Simulation summary

| formula | space group | case | functional | remark | result | experimental value |
|---|---|---|---|---|---|---|
| Al₂Se₃ | Pna2₁ | - | DFT-PBEsol | - | volume 21.5 A^3/atom | Al2Se3 (Cc): volume = 24.63 Å³/atom (diffraction) |
| RhZn₂Ga | P2₁/m | ε_biax = +1% in the (001) plane | DFT-PBEsol | - | D(E) averaged from about 0.2 eV below to about 0.2 eV above E_F 0.387 states/eV per atom; total energy per atom referenced to zero strain 1.877 meV/atom; ⟨σ_∥⟩ (tension positive) 2.426 GPa | - |
| Zr₂Ni₂GeSb | I-42d | - | DFT-HSE06 | doubtful: it includes the strain energy of another functional's geometry | formation energy from the elements -0.84 eV/atom | - |
| MgZn2Cl6 | C2/m | -2.25% biaxial strain in the (001) plane, other dimensions held | DFT-HSE06 | - | calculated bandgap energy 6.03 eV | - |
| MgHfZnCd | I4/mmm | - | DFT-r2SCAN | - | formation energy from the elements -0.11 eV/atom | - |
| Zr₄NiSi₄ | C2/m | - | PBEsol+DMFT | - | largest screened d-shell local moment in the paramagnetic phase 0.071 μ_B; largest unscreened (instantaneous) d-shell local moment 1.009 μ_B; quasi-particle mass in units of the bare band mass 1.057 | - |
| C₄O₂S₄ | P2₁/c | 1 GPa | r2SCAN+D3(BJ)-ATM | - | harmonic mean of the directional hole effective masses 2.784 m_e | - |
| RuGa2 | P4/mmm | - | DFT-r2SCAN | - | Debye temperature from elastic wave velocities 394.6 K | RuGa2 (orthorhombic TiSi2 type, Fddd): Debye temperature = 450 K (ceramic, from elastic constants, ultrasonic pulse echo) |